{"formula": "Tb₄GaSbS₉", "sg": "#41", "xc": "vdW-DF3-opt2", "lattice constant a [Å]": 13.477, "lattice constant b [Å]": 13.766, "lattice constant c [Å]": 13.989, "expt.": "a = 13.53, b = 13.85, c = 14.05 Å (293 K, diffraction, on the paper's own axes)"}
{"formula": "Na₃VB₆O₁₃", "sg": "#19", "xc": "MS2", "lattice constant a [Å]": 7.663, "lattice constant b [Å]": 10.173, "lattice constant c [Å]": 12.540, "expt.": "a = 7.736, b = 10.188, c = 12.57 Å (273 K, diffraction, on the paper's own axes)"}
{"formula": "rocksalt ZrC", "sg": "#225", "xc": "revTPSS", "lattice constant a [Å]": 4.697, "expt.": "a = 4.683 Å (NaCl type, 296 K)"}
{"formula": "AlVTe₂O₈", "sg": "#14", "xc": "r²SCAN0", "lattice constant a [Å]": 8.002, "lattice constant b [Å]": 4.796, "lattice constant c [Å]": 17.568, "lattice parameter β [degrees]": 112.68, "expt.": "a = 7.935 Å (298 K, X-ray diffraction, on the paper's own axes)"}
{"formula": "monoclinic GeP", "xc": "HSE06+D3", "lattice constant a [Å]": 14.381, "lattice constant b [Å]": 3.634, "lattice constant c [Å]": 8.914, "lattice parameter β [degrees]": 97.73, "expt.": "a = 15.14, b = 3.638, c = 9.19 Å (on the paper's own axes)"}
{"formula": "dolerophanite (Cu₂O(SO₄))", "xc": "RPBE", "lattice constant a [Å]": 9.753, "lattice constant b [Å]": 6.557, "lattice constant c [Å]": 8.222, "lattice parameter β [degrees]": 125.52, "expt.": "a = 9.355, b = 6.312, c = 7.628 Å (monoclinic dolerophanite, C2/m setting, x-ray diffraction, on the paper's own axes)"}
{"formula": "demicheleite-(I) (BiSI)", "sg": "#62", "xc": "DFT-PBE", "remark": "it relaxed far from the starting structure", "lattice constant a [Å]": 8.871, "lattice constant b [Å]": 4.200, "lattice constant c [Å]": 11.313, "expt.": "a = 8.516, b = 4.176, c = 10.264 Å (powder, 300 K, synchrotron XRD, on the paper's own axes)"}
{"formula": "β-GaS", "sg": "P63/mmc", "xc": "DFT-PBE", "lattice constant a [Å]": 3.631, "lattice constant c [Å]": 17.609, "expt.": "a = 3.59 Å"}
{"formula": "Nb5Ge3", "sg": "I4/mcm", "xc": "r²SCAN+rVV10", "lattice constant a [Å]": 10.166, "lattice constant c [Å]": 5.122, "expt.": "a = 10.165, c = 5.135 Å (tetragonal, X-ray diffraction)"}
{"formula": "NaBrO3", "sg": "P213", "xc": "rVV10", "lattice constant a [Å]": 6.686, "expt.": "a = 6.707 Å (303 K, X-ray diffraction)"}
{"formula": "Na₂ZnGe₂Se₆", "sg": "#140", "xc": "optB86b-vdW", "lattice constant a [Å]": 7.761, "lattice constant c [Å]": 18.833, "expt.": "a = 7.757, c = 18.734 Å (293 K, diffraction)"}
{"formula": "TaCl4", "sg": "C2/m", "xc": "SCAN", "lattice constant a [Å]": 12.103, "lattice constant b [Å]": 6.756, "lattice constant c [Å]": 8.365, "lattice parameter β [degrees]": 131.91, "expt.": "a = 11.898, b = 6.775, c = 8.145 Å (diffraction cell quoted from ICSD 402406, on the paper's own axes)"}
{"formula": "BaFeF₄", "sg": "#36", "xc": "DFT-r2SCAN", "lattice constant a [Å]": 4.303, "lattice constant b [Å]": 14.834, "lattice constant c [Å]": 5.686, "expt.": "a = 4.24 Å (on the paper's own axes)"}
{"formula": "rock-salt CoO", "sg": "Fm-3m", "xc": "r²SCAN+rVV10", "lattice constant a [Å]": 4.216, "expt.": "a = 4.25 Å (rock salt)"}
{"formula": "CaTi2O4-type MgCr₂O₄", "xc": "LAK", "lattice constant a [Å]": 2.856, "lattice constant b [Å]": 9.597, "lattice constant c [Å]": 9.758, "expt.": "a = 2.851, b = 9.489, c = 9.679 Å (powder, X-ray diffraction, on the paper's own axes)"}
{"formula": "BaCoF₄", "sg": "#36", "xc": "RPBE", "lattice constant a [Å]": 4.281, "lattice constant b [Å]": 15.354, "lattice constant c [Å]": 6.037, "expt.": "a = 4.21, b = 14.628, c = 5.852 Å (diffraction, on the paper's own axes)"}
{"formula": "orthorhombic HoFeO₃", "xc": "DFT-PBEsol", "lattice constant a [Å]": 5.592, "lattice constant b [Å]": 7.483, "lattice constant c [Å]": 5.178, "expt.": "a = 5.582, b = 7.585, c = 5.268 Å (orthorhombic perovskite, 7 K, Pnma setting, powder X-ray diffraction, on the paper's own axes)"}
{"formula": "Nb₅Ga₃", "sg": "#140", "xc": "DFT-PBEsol", "lattice constant a [Å]": 10.245, "lattice constant c [Å]": 5.015, "expt.": "a = 10.306, c = 5.07 Å (W5Si3 type)"}
{"formula": "C14 HfMn₂", "xc": "vdW-DF2", "lattice constant a [Å]": 4.974, "lattice constant c [Å]": 8.319, "expt.": "a = 4.995, c = 8.213 Å (diffraction)"}
{"formula": "Rb₂AgVS₄", "sg": "#70", "xc": "vdW-DF2", "lattice constant a [Å]": 6.055, "lattice constant b [Å]": 13.660, "lattice constant c [Å]": 23.453, "expt.": "a = 5.82, b = 13.359, c = 23.184 Å (diffraction, on the paper's own axes)"}
{"formula": "Cs2CdGe3S8", "sg": "P212121", "xc": "DFT-PBEsol", "lattice constant a [Å]": 7.410, "lattice constant b [Å]": 12.722, "lattice constant c [Å]": 16.995, "expt.": "a = 7.419, b = 12.51, c = 17.084 Å (293 K, diffraction, on the paper's own axes)"}
{"formula": "rutile CrO₂", "sg": "#136", "xc": "PBE+U", "lattice constant a [Å]": 4.462, "lattice constant c [Å]": 2.960, "expt.": "a = 4.41, c = 2.91 Å (tetragonal)"}
{"formula": "GaF₃", "sg": "#167", "xc": "revPBE+D3", "lattice constant a [Å]": 5.021, "lattice constant c [Å]": 13.334, "expt.": "a = 5.012, c = 12.99 Å (293 K, diffraction)"}
{"formula": "antifluorite Mg₂Sn", "sg": "#225", "xc": "DFT-HSE06", "lattice constant a [Å]": 6.761, "expt.": "a = 6.78 Å (CaF2 type)"}